DFT results

| compound | space group | case | theory | remark | result | experiment |
|---|---|---|---|---|---|---|
| monoclinic ordered Mg0.375Zn0.625O | Cm, #8 | (100) biaxial strain, ε = -1.5% | rigid-ion Morse (force field) | - | strain-induced change in total energy 2.944 meV per atom; average in-plane stress (tensile positive) -2.731 GPa | - |
| TiAl3-type TaPd3 | - | - | GGA-PBEsol | - | unit-cell parameter a 3.874 Å; lattice parameter c 7.958 Å; density ρ 13.91 g/cc; mean nearest-neighbor separation 2.739 Å | a = 3.89 Å (TiAl3 type (DO22)) |
| Al3PAs2 | Imm2 | - | PET-OMAD-S (machine-learned potential) | - | min. optical phonon freq. at Γ (imag. as negative) 86.66 cm^-1 | - |
| tetragonal NdFeSi | P4/nmm, #129 | (001) biaxial strain, ε = -3% | GGA-PBE | - | magnetic moment per atom 1.05 Bohr magnetons per atom | unstrained NdFeSi (PbFCl type, P4/nmm): saturation moment per atom 0.467 μB |
| CuAu-ordered AlGaN2 | P-4m2 | -1% biaxial strain in the (001) plane | PET-MAD-S 1.6+D3(BJ) (machine-learned potential) | - | strain-induced change in total energy 1.873 meV per atom; average in-plane stress (tensile positive) -2.895 GPa | - |
| CdHgTe2 | P4/mmm | -0.75% uniaxial strain along [001] | PET-OMat-S (machine-learned potential) | - | mean atomic volume 28.8 A^3/atom | - |
| half-Heusler ScNiSb | F-43m, #216 | - | MACE-MPA-0 (machine-learned potential) | without LO-TO splitting | highest phonon wavenumber at q = 0 (without LO–TO splitting) 234 cm^-1 | - |
| NaSnN | P63mc | - | GGA-PBEsol | - | εs 13.6 | - |
| rock-salt VC | Fm-3m, #225 | - | AM05 | - | bulk modulus K 327 GPa | - |
| monoclinic ordered Hf0.25Ti0.75O2 | C2/m, #12 | under uniaxial strain of +0.75% in the [001] direction | PET-OMat-S+D3(BJ) (machine-learned potential) | - | mean atomic volume 11.0 A^3/atom | - |
| orthorhombic ZrPtSi | Pnma, #62 | shear strain of +1.8% between the [001] and [010] directions | r²SCAN | - | strain-induced change in total energy 1.956 meV per atom; shear stress 2.130 GPa | - |
| monoclinic SiO2 | C2/c, #15 | under uniaxial strain of -0.75% in the [100] direction | Tersoff (force field) | - | mean atomic volume 16.0 A^3/atom | unstrained SiO2 (P3221): volume 12.55 Å³/atom (diffraction) |
| monoclinic Ni3Sn2Sb2 | Cm, #8 | - | SevenNet-0 (machine-learned potential) | - | bulk modulus K 88 GPa | - |
| cubic Mo6TiPt | Pm-3, #200 | - | PET-OMAD-S (machine-learned potential) | - | mean atomic volume 15.4 A^3/atom | - |
| cubic perovskite CsPbBr3 | - | - | GGA-PBEsol | - | electron effective mass m* 0.19 m_e | - |
| trigonal ordered In0.5Ga0.5P0.5Sb0.5 | P3m1, #156 | (0001) biaxial strain, ε = -2.4% | GGA-PBE | - | calculated electronic band gap 0.00 eV | - |
| MgZn3O4 | Cm | +0.5% uniaxial strain along [001] | SevenNet-l3i5 (machine-learned potential) | - | strain-induced change in total energy 0.109 meV per atom; uniaxial stress σ (positive in tension) 0.566 GPa | - |
| tetragonal ZrSiO4 | P4/nbm, #125 | shear strain of +3% between the [100] and [001] directions | GGA-PBEsol | doubtful | electron effective mass m* 1.94 m_e | - |
| orthorhombic Pt2Ge | Pnma, #62 | - | GGA-PBE | - | mean atomic volume 16.0 A^3/atom | - |
| BeZnSe2 | P3m1 | - | GGA-PBEsol | - | calculated minimum direct energy gap 2.191 eV | - |
| orthorhombic ZrTaSi | Pnma, #62 | - | AM05 | - | mean atomic volume 17.5 A^3/atom | - |
| monoclinic GeSi2N4 | Pm, #6 | (100) biaxial strain, ε = -0.8% | GGA-PBE | - | mean atomic volume 11.3 A^3/atom | - |
| rock-salt SrTe | Fm-3m | +1.6% biaxial strain in the (001) plane | r²SCAN | - | calculated electronic band gap 2.20 eV | unstrained SrTe (Fm-3m): smallest direct gap 3.6 eV (optical spectroscopy) |
| orthorhombic TlGaPAs | Pmm2, #25 | (001) biaxial strain, ε = -1.5% | GGA-PBEsol | - | min. optical phonon freq. at Γ (imag. as negative) 45.48 cm^-1 | - |